First-principles data

[DFT-LDA] 4Hc-TaSe2, (0001)-plane biaxial strain: -0.5%: density of states within about 0.4 eV of the Fermi level = 0.677 states/eV per atom
[PET-OMat-S (machine-learned potential)] Cu2ZnSnS4 in Ama2, ε_[100] = +0.8%, uniaxial: volume = 20.6 Å³/atom [experiment: unstrained Cu2ZnSnS4 (I-4): volume 20.02 Å³/atom (293 K, diffraction)]
[DFT-LDA] TiPdGe in Pnma: density of states within about 0.4 eV of the Fermi level = 0.493 states/eV per atom
[mBJ] ZrFe2Ge in Fm-3m (remark: doubtful): electron effective mass = 1.31 m_e